DFT results

* monoclinic As4 Te5 [#11], 1.5 GPa: PET-OMAD-S+D3(BJ) (machine-learned potential) volume 26 Å³/atom
* tetragonal Be1 Se1 Te1 Zn1 [#119]: DFT-PBEsol volume 22 Å³/atom
* ideal β-cristobalite SiO<sub>2</sub>: DFT-PBEsol volume 17 Å³/atom [experimental value: volume 15.04 Å³/atom (diffraction)]
* trigonal Co1 Cu1 Ni8 Sn2 [#156]: HISS (remark: doubtful: the cell isn't fully relaxed) volume 13 Å³/atom
* monoclinic C1 Ge1 Sn8 [#8]: GAM volume 33 Å³/atom
* trigonal Al2 C4 Ti3 W3 [#156], -1.6% uniaxial deformation along [0001]: DFT-PBEsol volume 12 Å³/atom
* tetragonal Au4 Si1 [#121]: PET-OMat-S (machine-learned potential) volume 18 Å³/atom
* monoclinic Au1 Cd1 K1 S2 [#13], +0.5% uniaxial deformation along [100]: PET-OMat-S+D3(BJ) (machine-learned potential) volume 25 Å³/atom